First-principles data

Q: What does PBEsol give for Zn5CdS5Se in P3m1, trigonal?
A: The stiffness matrix element C13 is 44.75 GPa, the stiffness matrix element C33 is 140.2 GPa, the stiffness matrix element C44 is 23.47 GPa, the Poisson's ratio from the Hill-averaged bulk and shear moduli is 0.324, the longitudinal sound velocity vl (polycrystalline) is 4.917 km s⁻¹ and the shear sound speed (polycrystalline) is 2.508 km s⁻¹.

Task: estimate the r2SCAN result for Fe2WCSn in P4/mmm, tetragonal.
Answer: stiffness matrix element C13 87.02 GPa, stiffness matrix element C33 478.8 GPa, stiffness matrix element C44 74.54 GPa, longitudinal sound velocity vl (polycrystalline) 5.514 km s⁻¹, shear sound speed (polycrystalline) 3.051 km s⁻¹ and Debye temperature (elastic) 429.4 K

Q: What does PBEsol give for strontium magnesium selenide (Sr2MgSe3) in P-3m1, trigonal (on the lattice of Sr2MgS3)?
A: The stiffness matrix element C13 is 67.53 GPa, the stiffness matrix element C33 is 119.2 GPa, the stiffness matrix element C44 is 58.50 GPa, the Poisson's ratio from the Hill-averaged bulk and shear moduli is 0.302, the longitudinal sound velocity vl (polycrystalline) is 5.092 km s⁻¹ and the shear sound speed (polycrystalline) is 2.713 km s⁻¹.

Q: What does r2SCAN give for stumpflite (PtSb)?
A: The stiffness matrix element C13 is 99.25 GPa, the stiffness matrix element C33 is 247.0 GPa, the stiffness matrix element C44 is 25.57 GPa, the Poisson's ratio from the Hill-averaged bulk and shear moduli is 0.387, the longitudinal sound velocity vl (polycrystalline) is 3.810 km s⁻¹ and the shear sound speed (polycrystalline) is 1.636 km s⁻¹.

Task: estimate the PBEsol result for Al4InSb4As in I-4, tetragonal.
Answer: stiffness matrix element C13 41.36 GPa, stiffness matrix element C33 81.09 GPa, stiffness matrix element C44 36.76 GPa, Poisson's ratio from the Hill-averaged bulk and shear moduli 0.277, Vickers hardness (empirical model) 4.322 GPa and longitudinal sound velocity vl (polycrystalline) 4.525 km s⁻¹

Q: What does r2SCAN give for Al3In2AsP4 in R3m, rhombohedral?
A: The stiffness matrix element C13 is 41.15 GPa, the stiffness matrix element C33 is 155.5 GPa, the stiffness matrix element C44 is 36.36 GPa, the Poisson's ratio from the Hill-averaged bulk and shear moduli is 0.272, the Vickers hardness (empirical model) is 6.311 GPa and the longitudinal sound velocity vl (polycrystalline) is 6.019 km s⁻¹.

Task: estimate the r2SCAN result for MnCo2PtNi4 in P4/mmm.
Answer: stiffness matrix element C13 146.9 GPa, stiffness matrix element C33 305.1 GPa, stiffness matrix element C44 119.8 GPa, maximum site-projected spin moment 3.563 μB, Poisson's ratio from the Hill-averaged bulk and shear moduli 0.335 and longitudinal sound velocity vl (polycrystalline) 5.258 km s⁻¹

Measurements on CdTe (F-43m) find a Poisson's ratio of 0.4.
Task: estimate the r2SCAN+D3(BJ) result for cadmium telluride (CdTe) in P-3m1, trigonal.
Answer: stiffness matrix element C13 9.25 GPa, stiffness matrix element C33 29.28 GPa, stiffness matrix element C44 5.33 GPa and Poisson's ratio from the Hill-averaged bulk and shear moduli 0.308

Q: What does LDA give for Mg2PbF6 in P-31m?
A: The stiffness matrix element C13 is 66.76 GPa, the stiffness matrix element C33 is 95.77 GPa, the stiffness matrix element C44 is 47.00 GPa, the Poisson's ratio from the Hill-averaged bulk and shear moduli is 0.330, the longitudinal sound velocity vl (polycrystalline) is 4.967 km s⁻¹ and the shear sound speed (polycrystalline) is 2.505 km s⁻¹.

Q: What does r2SCAN give for chromium iridium cobalt silicide (Cr4IrCoSi2) in P-4m2, tetragonal (remark: doubtful)?
A: The stiffness matrix element C13 is 158.5 GPa, the stiffness matrix element C33 is 264.6 GPa, the stiffness matrix element C44 is 132.2 GPa, the maximum site-projected spin moment is 3.031 μB, the Poisson's ratio from the Hill-averaged bulk and shear moduli is 0.289 and the longitudinal sound velocity vl (polycrystalline) is 5.997 km s⁻¹.

In the lab, GeTe (R3m) shows a Poisson's ratio of 0.27 (resonant ultrasound spectroscopy at room temperature), a longitudinal speed of sound of 3437 m/s and a transverse speed of sound of 1.74 km/s (polycrystal, 300 K, resonant ultrasound).
Q: What does PBEsol give for GeTe in P63/mmc, hexagonal?
A: The stiffness matrix element C13 is 44.15 GPa, the stiffness matrix element C33 is 94.58 GPa, the stiffness matrix element C44 is 48.83 GPa, the Poisson's ratio from the Hill-averaged bulk and shear moduli is 0.271, the longitudinal sound velocity vl (polycrystalline) is 3.771 km s⁻¹ and the shear sound speed (polycrystalline) is 2.115 km s⁻¹.

Task: estimate the r2SCAN result for MgCu2Zn3O6 in P31m.
Answer: stiffness matrix element C13 111.8 GPa, stiffness matrix element C33 220.5 GPa, stiffness matrix element C44 11.71 GPa, maximum site-projected spin moment 0.649 μB, Poisson's ratio from the Hill-averaged bulk and shear moduli 0.427 and longitudinal sound velocity vl (polycrystalline) 5.733 km s⁻¹

Q: What does r2SCAN give for cadmium zirconium nitride (CdZrN2) in P3m1, trigonal?
A: The stiffness matrix element C13 is 93.48 GPa, the stiffness matrix element C33 is 332.2 GPa, the stiffness matrix element C44 is 25.48 GPa, the Poisson's ratio from the Hill-averaged bulk and shear moduli is 0.346, the longitudinal sound velocity vl (polycrystalline) is 6.067 km s⁻¹ and the shear sound speed (polycrystalline) is 2.947 km s⁻¹.

Q: What does r2SCAN give for calcium gold arsenide (CaAuAs) in P-6m2, hexagonal?
A: The stiffness matrix element C13 is 23.34 GPa, the stiffness matrix element C33 is 92.41 GPa, the stiffness matrix element C44 is 19.00 GPa, the Poisson's ratio from the Hill-averaged bulk and shear moduli is 0.320, the longitudinal sound velocity vl (polycrystalline) is 3.749 km s⁻¹ and the shear sound speed (polycrystalline) is 1.931 km s⁻¹.

Q: What does PBEsol give for ScBi2O4Cl in P4/mmm?
A: The stiffness matrix element C13 is 34.24 GPa, the stiffness matrix element C33 is 95.09 GPa, the stiffness matrix element C44 is 25.38 GPa, the Poisson's ratio from the Hill-averaged bulk and shear moduli is 0.277, the longitudinal sound velocity vl (polycrystalline) is 4.302 km s⁻¹ and the shear sound speed (polycrystalline) is 2.388 km s⁻¹.

Q: What does PBEsol give for neptunium palladium silicide (NpPd2Si2) in I4/mmm, tetragonal (remark: not the ground state)?
A: The stiffness matrix element C13 is 131.9 GPa, the stiffness matrix element C33 is 257.3 GPa, the stiffness matrix element C44 is 81.20 GPa, the maximum site-projected spin moment is 3.415 μB, the Poisson's ratio from the Hill-averaged bulk and shear moduli is 0.341 and the longitudinal sound velocity vl (polycrystalline) is 4.667 km s⁻¹.

Q: What does PBEsol give for ZnCdSi2As4 in I-4?
A: The stiffness matrix element C13 is 55.26 GPa, the stiffness matrix element C33 is 99.62 GPa, the stiffness matrix element C44 is 49.95 GPa, the Poisson's ratio from the Hill-averaged bulk and shear moduli is 0.275, the longitudinal sound velocity vl (polycrystalline) is 4.963 km s⁻¹ and the shear sound speed (polycrystalline) is 2.764 km s⁻¹.

Q: What does PBEsol give for manganese cobalt phosphide (MnCoP) in P-62m, hexagonal (on the lattice of MnRhP)?
A: The stiffness matrix element C13 is 41.38 GPa, the stiffness matrix element C33 is 165.4 GPa, the stiffness matrix element C44 is 61.28 GPa, the maximum site-projected spin moment is 3.093 μB, the Poisson's ratio from the Hill-averaged bulk and shear moduli is 0.197 and the longitudinal sound velocity vl (polycrystalline) is 5.181 km s⁻¹.

Q: What does rVV10 give for CaVMnP2 in I-4m2 (remark: doubtful: it relaxed to a cell whose proportions differ from the given one's by over 8%)?
A: The stiffness matrix element C13 is 51.85 GPa, the stiffness matrix element C33 is 77.03 GPa, the stiffness matrix element C44 is 21.62 GPa, the maximum site-projected spin moment is 2.134 μB, the MAE (positive for easy axis) is 0.045 meV/atom and the magnetocrystalline anisotropy energy density (positive for an easy axis) is 0.425 MJ/m³.

Q: What does optPBE-vdW give for Ga2Mg2S2Se3 in P-3m1, trigonal?
A: The stiffness matrix element C13 is 11.20 GPa, the stiffness matrix element C33 is 43.47 GPa, the stiffness matrix element C44 is 7.93 GPa and the Poisson's ratio from the Hill-averaged bulk and shear moduli is 0.283.

Task: estimate the PBEsol result for intermetallic Ag2AuAl in P4/mmm, tetragonal.
Answer: stiffness matrix element C13 118.3 GPa, stiffness matrix element C33 139.0 GPa, stiffness matrix element C44 45.86 GPa, Poisson's ratio from the Hill-averaged bulk and shear moduli 0.386, longitudinal sound velocity vl (polycrystalline) 3.897 km s⁻¹ and shear sound speed (polycrystalline) 1.679 km s⁻¹

Q: What does r2SCAN give for GaAlPSb in P-4m2?
A: The stiffness matrix element C13 is 48.59 GPa, the stiffness matrix element C33 is 110.3 GPa, the stiffness matrix element C44 is 51.93 GPa, the Poisson's ratio from the Hill-averaged bulk and shear moduli is 0.246, the Vickers hardness (empirical model) is 6.345 GPa and the longitudinal sound velocity vl (polycrystalline) is 5.430 km s⁻¹.

Q: What does PBEsol give for intermetallic Gd2Li2In in P4/mbm, tetragonal?
A: The stiffness matrix element C13 is 23.86 GPa, the stiffness matrix element C33 is 68.47 GPa, the stiffness matrix element C44 is 23.15 GPa, the maximum site-projected spin moment is 7.289 μB and the Poisson's ratio from the Hill-averaged bulk and shear moduli is 0.316.

Task: estimate the PBEsol result for Cr7Ga in I4/mmm (remark: doubtful).
Answer: stiffness matrix element C13 94.55 GPa, stiffness matrix element C33 345.4 GPa, stiffness matrix element C44 113.7 GPa, maximum site-projected spin moment 1.114 μB, Poisson's ratio from the Hill-averaged bulk and shear moduli 0.172 and longitudinal sound velocity vl (polycrystalline) 6.093 km s⁻¹

Task: estimate the PBEsol result for Mg2SSe in P3m1, trigonal.
Answer: stiffness matrix element C13 39.25 GPa, stiffness matrix element C33 73.40 GPa, stiffness matrix element C44 15.30 GPa, Poisson's ratio from the Hill-averaged bulk and shear moduli 0.361, longitudinal sound velocity vl (polycrystalline) 5.205 km s⁻¹ and shear sound speed (polycrystalline) 2.426 km s⁻¹

Task: estimate the r2SCAN result for intermetallic Sc2OsAu in P4/mmm, tetragonal.
Answer: stiffness matrix element C13 108.2 GPa, stiffness matrix element C33 156.5 GPa, stiffness matrix element C44 64.86 GPa, Poisson's ratio from the Hill-averaged bulk and shear moduli 0.319, longitudinal sound velocity vl (polycrystalline) 4.356 km s⁻¹ and shear sound speed (polycrystalline) 2.248 km s⁻¹

Q: What does r2SCAN give for MnRu2In3 in P4/mmm?
A: The stiffness matrix element C13 is 100.3 GPa, the stiffness matrix element C33 is 203.2 GPa, the stiffness matrix element C44 is 79.21 GPa, the maximum site-projected spin moment is 3.776 μB, the M_orb for the most magnetic atomic species is 0.018 μB and the Poisson's ratio from the Hill-averaged bulk and shear moduli is 0.284.

Q: What does r2SCAN give for intermetallic CrMnAl in I4mm, tetragonal?
A: The stiffness matrix element C13 is 147.1 GPa, the stiffness matrix element C33 is 325.2 GPa, the stiffness matrix element C44 is 153.9 GPa, the Poisson's ratio from the Hill-averaged bulk and shear moduli is 0.229, the longitudinal sound velocity vl (polycrystalline) is 8.040 km s⁻¹ and the shear sound speed (polycrystalline) is 4.768 km s⁻¹.

Q: What does r2SCAN give for MgAu2CoC in P4/mmm (on the lattice of MgRh2CoC)?
A: The stiffness matrix element C13 is 173.0 GPa, the stiffness matrix element C33 is 400.3 GPa, the stiffness matrix element C44 is 39.76 GPa, the maximum site-projected spin moment is 1.275 μB, the Poisson's ratio from the Hill-averaged bulk and shear moduli is 0.396 and the longitudinal sound velocity vl (polycrystalline) is 5.346 km s⁻¹.

Task: estimate the r2SCAN result for strontium barium arsenide (SrBa2As2) in P-3m1, trigonal.
Answer: stiffness matrix element C13 23.56 GPa, stiffness matrix element C33 40.80 GPa, stiffness matrix element C44 20.36 GPa, Poisson's ratio from the Hill-averaged bulk and shear moduli 0.328, longitudinal sound velocity vl (polycrystalline) 3.284 km s⁻¹ and shear sound speed (polycrystalline) 1.660 km s⁻¹

Task: estimate the PBEsol result for intermetallic SrAu2 in P6/mmm, hexagonal (on the lattice of BaAu2).
Answer: stiffness matrix element C13 19.69 GPa, stiffness matrix element C33 40.28 GPa, stiffness matrix element C44 15.20 GPa, Poisson's ratio from the Hill-averaged bulk and shear moduli 0.354, longitudinal sound velocity vl (polycrystalline) 2.426 km s⁻¹ and shear sound speed (polycrystalline) 1.153 km s⁻¹

Task: estimate the HSE06 result for calcium cobalt silver silicide (CaCoAgSi2) in I-4m2, tetragonal.
Answer: stiffness matrix element C13 58.97 GPa, stiffness matrix element C33 159.6 GPa, stiffness matrix element C44 54.27 GPa, maximum site-projected spin moment 1.986 μB, Poisson's ratio from the Hill-averaged bulk and shear moduli 0.243 and longitudinal sound velocity vl (polycrystalline) 5.586 km s⁻¹